First-principles data

| Compound | Space group | experiment | Method | Cell volume per atom [A^3/atom] |
|---|---|---|---|---|
| RbCaH3 | Pm-3m | volume 18.80 Å³/atom (diffraction) | r2SCAN+rVV10 | 18.1 |